Benchmark for NaHSO4·H2O (Cc)

Volume. Calculations give 11.43 Å³/atom with GGA-PBE, 10.34 Å³/atom with r2SCAN+rVV10, 9.905 Å³/atom with LDA, 10.45 Å³/atom with r2SCAN+D4, 10.77 Å³/atom with GGA-PBEsol, 11.51 Å³/atom with MACE-MPA-0 (machine-learned potential) and 10.65 Å³/atom with r²SCAN. Measurements give 10.83 Å³/atom (diffraction).

Density. Calculations give 2.15 g/cm³ with r²SCAN, 2.22 g/cm³ with r2SCAN+rVV10 and 2.01 g/cm³ with GGA-PBE. Experiment gives 2.1 g/cm³ (monoclinic).

Formation energy. Calculations give -1.54 eV/atom with MACE-MPA-0 (machine-learned potential), -1.456 eV/atom with GGA-PBEsol, -1.483 eV/atom with r2SCAN+D4, -1.358 eV/atom with GGA-PBE, -1.482 eV/atom with r2SCAN+rVV10 and -1.448 eV/atom with r²SCAN. Experiment gives -339.2 kcal/mol for NaHSO4(H2O), or -1.471 eV/atom (formation enthalpy, 298 K).